Experimentally, Ba3Pb5 (Cmcm) has a volume of 35.91 Å³/atom (diffraction). r2SCAN meta-GGA predicts that Ba3Pb5 (space group Cmcm) has an atomic volume of 37.4 Å^3/atom.